Task: estimate the PBEsol result for 2H-MnBaO<sub>3</sub> [P6<sub>3</sub>/mmc, #194] (remark: not the ground state).
Answer: computed bandgap 0.00 eV

Q: What does vdW-DF-C09 give for trigonal Zn<sub>2</sub>CdO<sub>3</sub> [P3m1, #156] (remark: doubtful: the gap is so narrow that the bands may be crossed or inverted)?
A: The computed bandgap is 0.10 eV.

Q: What does LAK give for rhombohedral Sn<sub>3</sub>PO<sub>4</sub>F<sub>3</sub> [R3, #146]?
A: The computed bandgap is 4.17 eV.
As measured, it has a band gap of 4.31 eV (powder, 295 K, diffuse reflectance).

Q: What does HSE06 give for YGaAlN3 [Cc]?
A: The computed bandgap is 3.59 eV.

Q: What does PBE give for orthorhombic GeHf<sub>2</sub>O<sub>6</sub> [C222, #21]?
A: The computed bandgap is 4.35 eV.

Q: What does r2SCAN give for cubic Pb<sub>2</sub>MgTeO<sub>6</sub> [Fm-3m, #225] (+1% (001) biaxial strain)?
A: The computed bandgap is 3.23 eV.

Task: estimate the PBEsol result for a 2D sheet of PtTe<sub>2</sub>.
Answer: computed bandgap 0.74 eV

Q: What does SCAN give for FeSi-type CrSi?
A: The computed bandgap is 0.00 eV.
Measurements on CrSi (P213) find a band gap of 0 eV (metallic, no gap).

Task: estimate the HSE06 result for zinc-blende AlAs [F-43m, #216].
Answer: computed bandgap 2.17 eV
As measured, AlAs (F-43m) has a band gap of 2.2 eV (0 K).

Task: estimate the HSE06 result for CdIn2O4 [Imma] (+1.5% biaxial strain in the (001) plane).
Answer: computed bandgap 1.64 eV

Task: estimate the vdW-DF-cx result for Ti2CaBaO6 [No. 99].
Answer: computed bandgap 1.88 eV

Task: estimate the PBEsol result for fcc Ni (-1.5% (001) biaxial strain).
Answer: computed bandgap 0.00 eV
Experimentally, unstrained Ni (Fm-3m) has a band gap of 0 eV (a metal, no gap).

Task: estimate the PBE result for rhombohedral HfFe<sub>2</sub>BaO<sub>6</sub> [R3, #146].
Answer: computed bandgap 0.89 eV

Q: What does HSE06 give for cubic K<sub>2</sub>S [Fm-3m, #225]?
A: The computed bandgap is 3.50 eV.

Q: What does GLLB-SC give for monoclinic Ti<sub>3</sub>HfO<sub>8</sub> [Cm, #8] (-3.6% (001) biaxial strain)?
A: The computed bandgap is 5.35 eV.

Q: What does HSE06@PBE give for AlSb [F-43m]?
A: The computed bandgap is 1.79 eV.
When it is measured, the band gap is 1.6 eV.

Q: What does PBE give for Hf3Nb2Ga3 [P63/mcm]?
A: The computed bandgap is 0.00 eV.

Task: estimate the LDA result for monoclinic Pt<sub>3</sub>NbS<sub>6</sub>Se<sub>2</sub> [P2/m, #10].
Answer: computed bandgap 0.00 eV

Task: estimate the r2SCAN result for NiCaSi<sub>2</sub>O<sub>6</sub> clinopyroxene (+2% strain along the [001] axis, no transverse cell relaxation).
Answer: computed bandgap 3.13 eV

Task: estimate the PBEsol result for monoclinic Pb<sub>2</sub>Cs<sub>2</sub>Cl<sub>3</sub>Br<sub>3</sub> [Cm, #8] (-1.6% (100) biaxial strain).
Answer: computed bandgap 1.39 eV
When unstrained CsPbBr1.5Cl1.5 (alloy, Pnma) is measured, the band gap is 2.6 eV (diffuse reflectance).

Q: What does SCAN give for A15 Ta<sub>3</sub>Si [Pm-3n, #223]?
A: The computed bandgap is 0.00 eV.
When Ta3Si (Pm-3n) is measured, the band gap is 0 eV (A15, a metal, no gap).

Task: estimate the rSCAN result for a 2D sheet of Sn<sub>2</sub>S<sub>3</sub>Se (+2% equibiaxial in-plane strain).
Answer: computed bandgap 1.48 eV

Q: What does LDA (VWN) give for orthorhombic ZnMgO<sub>2</sub> [Pmma, #51] (under biaxial strain of +2% in the (100) plane, other dimensions fixed)?
A: The computed bandgap is 1.34 eV.
In the lab, Mg0.5Zn0.5O (alloy) shows a band gap of 4.5 eV (film, metastable solid solution).

Q: What does HSE06@PBE give for trigonal ordered MoS0.25Se0.25Te1.5 [P3m1] (under biaxial strain of +1% in the (10-10) plane) (remark: doubtful: the step to a band edge, which was taken from another method's bands, may not hold here)?
A: The computed bandgap is 0.51 eV.

Task: estimate the revTPSS result for orthorhombic NbZrSi<sub>2</sub> [Pmc2<sub>1</sub>, #26].
Answer: computed bandgap 0.00 eV

Task: estimate the rSCAN result for orthorhombic CdCO<sub>3</sub> [Pnma, #62] (lattice parameters set to SrCO<sub>3</sub> values).
Answer: computed bandgap 2.92 eV

Task: estimate the PBEsol result for orthorhombic HfLuNO<sub>2</sub> [Pmma, #51].
Answer: computed bandgap 1.01 eV

Task: estimate the PBE result for NaCdP [P63mc].
Answer: computed bandgap 0.29 eV

Task: estimate the PBEsol+D3 result for a 2D sheet of Bi<sub>4</sub>S<sub>3</sub>Se<sub>3</sub>.
Answer: computed bandgap 0.84 eV

Q: What does PBEsol give for V3CrO8 [Cmmm]?
A: The computed bandgap is 0.00 eV.

Q: What does HSE06@PBE give for tetragonal WSe<sub>3</sub> [P-42<sub>1</sub>m, #113]?
A: The computed bandgap is 1.42 eV.

Task: estimate the r2SCAN+D3(BJ) result for wurtzite GaN [P63mc].
Answer: computed bandgap 2.37 eV
As measured, it has a band gap of 3.4 eV (wurtzite, at Γ).